Task: estimate the DFT-PBE result for A15 Zr3Au ((110) plane strained biaxially by +1%).
Answer: crystal density 9.178 g/cm3, average distance from each atom to its closest neighbor 2.843 Å, minimum first-shell distance around Zr 2.762 Å, longest Zr bond length in the first coordination shell 3.422 Å and ε_⊥ (normal to the (110) plane) -0.929 %

Q: What does DFT-PBEsol give for ordered Mg0.25Zn0.75S [P3m1]?
A: The ε(0) is 8.4.

Q: What does DFT-PBE give for CuMnSeTe [Fmm2] (remark: not the ground state)?
A: The maximum local spin moment is 3.663 Bohr magnetons.

Task: estimate the DFT-PBEsol result for Ge2SiN4 [P21/m] ((001) plane strained biaxially by -0.75%).
Answer: E(ε) − E(0) 1.712 meV/atom and direction-averaged in-plane stress σ_ip (positive for tension) -2.968 GPa

Task: estimate the PET-OMAD-S (machine-learned potential) result for ordered Cd0.5Zn0.5O [Pmc21].
Answer: cell volume per atom 13.8 Å^3/atom

Q: What does BLYP give for Ir2Pt3PdSi3 [Amm2] (on the lattice of Co2Pt3PdSi3)?
A: The density of states within about 0.2 eV of the Fermi energy is 0.511 states/eV per atom.

Q: What does MACE-MPA-0 (machine-learned potential) give for an isolated sheet of KI (keeping the TlI lattice)?
A: The lowest zone-centre optic mode frequency (negative when imaginary) is 25.70 cm^-1.

Task: estimate the DFT-PBEsol result for Mg3Cd3S4Se2 [Cm].
Answer: minimum first-shell distance around Se 2.700 Å and longest Se bond length in the first coordination shell 2.783 Å

Q: What does DFT-PBE give for polar orthorhombic HfO2 [Pca21]?
A: The cell volume per atom is 11.3 Å^3/atom.
When HfO2 (P21/c) is measured, the volume is 11.53 Å³/atom (diffraction).

Task: estimate the DFT-PBE result for CdMn3Te4 [P-3m1].
Answer: lattice constant a 4.167 Å, c-axis lattice parameter 13.26 Å, crystal density 6.558 g/cm3, average distance from each atom to its closest neighbor 2.902 Å, minimum first-shell distance around Te 2.877 Å and longest Te bond length in the first coordination shell 3.043 Å

Q: What does PBE+D3(BJ) give for In2PCl [R3m]?
A: The conduction-band effective mass is 0.20 mₑ.

Q: What does DFT-PBEsol give for CsCl-type MgTl ((001) plane strained biaxially by +1.5%)?
A: The density of states within about 0.2 eV of the Fermi energy is 0.388 states/eV per atom, the average band velocity magnitude at E_F is 12.63 10⁵ m/s and the direction-averaged in-plane stress σ_ip (positive for tension) is 0.758 GPa.

Q: What does HSE03 give for an isolated sheet of BiInSeTe2?
A: The calculated minimum vertical band gap is 1.272 eV.

Q: What does DFT-r2SCAN give for Ag3CuNi2Sn2 [Pm] (+2% uniaxial strain parallel to [001])?
A: The calculated energy band gap is 0.00 eV.

Q: What does MACE-MPA-0 (machine-learned potential) give for Ba2ZrSnO6 [P4/mmm]?
A: The E_f is -2.86 eV atom⁻¹.

Q: What does DFT-PBE give for simple cubic Sn (external pressure of 0.5 GPa)?
A: The B_0 is 49 GPa.
Experimentally, Sn (beta-Sn, body-centred tetragonal, I41/amd) at ambient pressure has a bulk modulus of 54.7 GPa (300 K, room-temperature compression).

Q: What does r2SCAN+SOC give for rock salt YSe ((001) plane strained biaxially by +1.2%)?
A: The density of states within about 0.2 eV of the Fermi energy is 0.503 states/eV per atom, the average band velocity magnitude at E_F is 8.311 10⁵ m/s, the E(ε) − E(0) is 4.338 meV/atom and the direction-averaged in-plane stress σ_ip (positive for tension) is 2.445 GPa.

Q: What does PBE+D3(BJ) give for CuSe [P63/mmc]?
A: The density of states within about 0.2 eV of the Fermi energy is 0.595 states/eV per atom, the average band velocity magnitude at E_F is 5.688 10⁵ m/s and the total energy with respect to the Cmcm structure is 6.99 meV/atom.

Task: estimate the PBE+D3(BJ) result for CdIn4As4Te [R3m] (remark: doubtful: it includes the strain energy of another functional's geometry).
Answer: E_f -0.17 eV atom⁻¹

Task: estimate the DFT-PBE result for perovskite KNiF3 ((001) plane strained biaxially by -1.5%).
Answer: highest Γ-point phonon frequency of the simulation cell 479.2 cm^-1, maximum local spin moment 1.545 Bohr magnetons, E(ε) − E(0) 3.047 meV/atom and direction-averaged in-plane stress σ_ip (positive for tension) -2.530 GPa
In the lab, unstrained KNiF3 (perovskite, Pm-3m) shows an ordered moment of 2.2 μB (for Ni).

Q: What does PBE+U give for MnNbF7 [P21/m]?
A: The calculated k-mesh bandgap (can be wider than the actual bandgap, values under 0.1 eV given as 0) is 3.38 eV.

Q: What does DFT-r2SCAN give for ordered In0.5Ga0.5P0.5Sb0.25As0.25 [Pm] (ordered Pm structure with 62% unlike-atom pairs)?
A: The cell volume per atom is 25.6 Å^3/atom.

Task: estimate the DFT-r2SCAN result for ordered PdIn1.25Ga0.75 [P-43m].
Answer: cell volume per atom 20.2 Å^3/atom

Task: estimate the DFT-PBE result for ordered Hf1.5Zr0.5N [Amm2] (+1.5% biaxial (100) strain at constant perpendicular cell length).
Answer: density of states within about 0.2 eV of the Fermi energy 0.444 states/eV per atom and direction-averaged in-plane stress σ_ip (positive for tension) 6.300 GPa

Task: estimate the PBE+D3(BJ) result for ordered WS1.5Se0.5 [P3m1].
Answer: crystal density 8.350 g/cm3, average distance from each atom to its closest neighbor 2.430 Å, lattice constant a 3.184 Å, c-axis lattice parameter 12.30 Å and average nearest-neighbor distance at the 6-coordinate W site 2.440 Å

Task: estimate the revPBE+D3(BJ) result for rock salt LaAs [Fm-3m] (+1% strain along the [111] axis, no transverse cell relaxation).
Answer: E(ε) − E(0) 0.979 meV/atom and σ_uniaxial (tensile > 0) 1.110 GPa

Q: What does DFT-PBE give for TiRuTe [F-43m] (+4.5% biaxial (111) strain at constant perpendicular cell length)?
A: The harmonic mean of the directional hole effective masses is 0.576 mₑ, the E(ε) − E(0) is 69.56 meV/atom and the direction-averaged in-plane stress σ_ip (positive for tension) is 11.48 GPa.

Q: What does DFT-PBEsol give for CdInAlO4 [R3m] (+1.6% biaxial (11-20) strain at constant perpendicular cell length)?
A: The conduction-band effective mass is 0.20 mₑ.

Q: What does DFT-PBE give for EuZn2Sb2 [P-3m1] (at 6 GPa)?
A: The net magnetic moment μ is 1.39 μB per atom.
As measured, EuZn2Sb2 (trigonal CaAl2Si2-type, P-3m1) at ambient pressure has a saturation moment per atom of 1.44 μB (single crystal, in a saturating field, 2 K, SQUID magnetometry).

Q: What does DFT-PBE give for Ti2RuIrO8 [Cmm2] (-3% strain along the [010] axis, no transverse cell relaxation)?
A: The density of states within about 0.4 eV of the Fermi energy is 0.418 states/eV per atom, the spin polarization around the Fermi energy is -1.30 %, the maximum local spin moment is 0.333 Bohr magnetons, the E(ε) − E(0) is 14.93 meV/atom and the σ_uniaxial (tensile > 0) is -14.83 GPa.

Task: estimate the DFT (LDA) result for Sc2BN3 [P-3m1].
Answer: lowest zone-centre optic mode frequency (negative when imaginary) -515.3 cm^-1

Q: What does DFT-PBEsol give for W2CoB2 [Immm]?
A: The cell volume per atom is 10.1 Å^3/atom.
In experiments on it, the volume is 10.26 Å³/atom (diffraction).